First-principles data

Crystal & Space group & System & lab value & Method & Remark & Result \\
\hline
tetragonal ordered CdSe0.5S0.5 & P4/mmm, tetragonal & - & - & revPBE & doubtful & density of states within about 0.4 eV of the Fermi level 0.105 states/eV per atom \\
trigonal TaWN2 (11-20) surface & P3m1, trigonal & 7.5 Å thick layer & - & DFT (PBEsol) & - & work function 3.92 eV \\
NbW3S8 & Pm & - & - & r2SCAN+D3(BJ) & - & formation energy -0.88 eV/atom \\
tetragonal Nb2HfO6 & P42/mnm, tetragonal & neutral niobium vacancy defect, supercell size: 36 atoms & - & DFT (PBEsol) & doubtful & net spin moment of the cell 0.027 μB; largest spin moment on one atom 0.009 μB \\
wurtzite BP (10-10) surface & - & 11.1 Å thick layer & - & HSE06@PBE & - & electron affinity 4.10 eV \\
rhombohedral ordered Ge1.5Si1.5N4 & R3, rhombohedral & neutral nitrogen vacancy defect (next to 2 Ge and 1 Si), supercell size: 28 atoms & - & vdW-DF-cx & doubtful & net spin moment of the cell 0.467 μB; largest spin moment on one atom 0.112 μB \\
ZnS & - & thin film exposing the (110) face, about 10 Å thick, with selenium in place of the outermost sulfur & - & DFT (PBEsol) & - & computed smallest direct gap 2.101 eV \\
NaCl-type NaH & - & - & volume 14.53 Å³/atom (diffraction) & DFT (r2SCAN) & - & volume 13.8 Å³/atom \\
tetragonal Mg4Ir10CoNiB4 & P4/m, tetragonal & - & - & DFT-LDA & - & magnetic moment 0.11 μB/atom \\
orthorhombic SrCuO2 (0 0 1) surface & - & 4.0 Å thick layer & - & WC & - & ionization potential 4.01 eV \\
CsRbSe & P4/nmm & (100) surface, 5.7 Å film & - & DFT (PBEsol) & - & electron affinity 1.41 eV \\
monoclinic SnGeSeTe & P21/m, monoclinic & two-dimensional crystal, 4-layer slab & - & HSE06@PBE & - & computed band gap 1.01 eV \\
orthorhombic Ge3Si11 & Imm2, orthorhombic & boron replacing silicon (site 4 of 11), with 9.09% boron & - & DFT (PBEsol) & - & lattice constant a 3.788 Å; lattice constant b 3.786 Å; lattice constant c 37.69 Å; mean distance from the doped site to its 4 nearest neighbours 2.124 Å; change in volume per atom -6.091 % \\
cubic PdAl2 & Fm-3m, cubic & - & - & DFT-LDA & - & computed band gap 0.00 eV \\
GeHfO4 & Cmmm & (100) surface, 9.8 Å film & - & PET-OMat-S (machine-learned potential) & - & surface energy 0.91 J/m2 \\
orthorhombic CdAl2S2O2 & Imma, orthorhombic & - & - & DFT (PBEsol) & - & computed band gap 1.06 eV \\